First-principles data

Crystal  Symmetry  Case  Functional  Remark  Mean atomic volume [A^3/atom]  experiment
ordered Si0.5Ge0.5  Cm  at 0.5 GPa  PBE  -  21.9  -
SiGe7  Cm  -2% biaxial strain in the (010) plane  PBE  -  22.7  -
ZrSi2  Fddd  -1.5% biaxial strain in the (001) plane  PBEsol  -  15.8  unstrained ZrSi2 (Cmcm): volume 16.79 Å³/atom (diffraction)
Ag3Ir3Sb2  P4mm  -  PBEsol  -  17.0  -
Al2NP  R3m  -  LDA  -  14.6  -
LiPCrO4  Pnma  -  PBE+U  -  11.1  -
In3AgAs2Se2  P-4m2  -  PBEsol  -  27.8  -
ordered Ga0.5Al0.5As  P3m1  -  PBEsol  -  22.8  -
PdNi3GeSi3  Pm  -1.5% biaxial strain in the (100) plane  PET-OMat-S (machine-learned potential)  -  13.1  -
ordered PdSi0.25Ge0.75  P2_1/m  at 12 GPa  r2SCAN  -  14.7  -
Li2TaSbO6  P4/m  -  PBE  -  11.6  -
Zn2Sb  P4/nmm  -  PBEsol  -  18.6  -
ordered Hf0.25Zr0.75O2  I-42m  -  PBE  -  11.5  -
Ti2Hf2C3N  R-3m  -1% biaxial strain in the (0001) plane  PET-OMat-S (machine-learned potential)  -  11.1  -
CdCoDy4  F-43m  -  PBE  -  25.1  -
ordered Cd0.5Zn0.5S  P3m1  +1% biaxial strain in the (0001) plane  PBEsol  -  22.2  -
β-Ge3N4  P6_3/m  -  PBE  -  12.7  -
Ag2GeS3  Cmc21  -  MACE-MPA-0+D3(BJ) (machine-learned potential)  -  22.0  volume 22.06 Å³/atom (diffraction)
Mn2AuZn  P4/mmm  +2.25% uniaxial strain along [110]  SevenNet-0 (machine-learned potential)  not the ground state  16.0  -
SnTiPb2O6  Fm-3m  +3% uniaxial strain along [001]  PBE  -  13.4  -
AlGaInScN4  P1  P1 order with 56% unlike pairs  PET-OMAD-S (machine-learned potential)  -  12.8  -
VScSi2  Pmc2_1  +4.5% uniaxial strain along [001]  PET-MAD-S 1.6 (machine-learned potential)  -  15.6  -
PbTiBa2O6  P4/mmm  -  r2SCAN  -  14.3  -
ordered Ga0.25Al0.75As  Pm  -  PBE  -  23.7  -
Ti2HfBa3O9  Amm2  -  MACE-MPA-0 (machine-learned potential)  -  13.9  -
Ba2ZrTiO6  P4/mmm  +1.5% biaxial strain in the (001) plane  rigid-ion Morse (force field)  -  14.0  -
CuAu-I-type MnPt  -  -  PBE  -  14.6  volume 14.66 Å³/atom (diffraction)
WC-type MoN  P-6m2  -  PET-OMat-S (machine-learned potential)  -  10.2  MoN (P63mc): volume 10.01 Å³/atom (diffraction)
Ga2In2As3P  P3m1  +3% biaxial strain in the (10-10) plane  PBEsol  -  25.7  -
CrS2  P-3m1  -  rev-vdW-DF2  -  16.8  -
ZrHfGe2O8  P2  -  r2SCAN  -  10.7  -
LuIn3  Pm-3m  -  LDA  -  22.3  volume 23.59 Å³/atom (diffraction)